DFT results

Formula; Symmetry; System; Theory; Result; experimental value
In6GaAlN8; Pm, No. 6; external pressure of 3 GPa; PBE; "cell length a 5.978 Å; lattice constant b 3.451 Å; c 11.27 Å; density 6.413 g/cm^3; mean NN distance 2.064 Å; shortest Ga nearest-neighbour distance 1.932 Å"; -
Nb3VSe6; P6322, No. 182; uniaxially strained by +0.75% along [1-100]; PBEsol; "cell length a 5.993 Å; c 12.54 Å; density 6.869 g/cm^3; mean NN distance 2.526 Å; shortest Se nearest-neighbour distance 2.501 Å; maximum first-shell bond length around selenium 2.611 Å"; -
GeSb2S2Te2; I-4m2, No. 119; -; PBEsol; "cell length a 5.806 Å; c 10.68 Å; density 5.862 g/cm^3; mean NN distance 2.767 Å"; -
BaMnF4; Cmc21, No. 36; -; PBE+U; "cell length a 4.265 Å; lattice constant b 15.48 Å; c 6.050 Å"; a = 4.22, b = 15.1, c = 6 Å (255 K, diffraction, on the paper's own axes)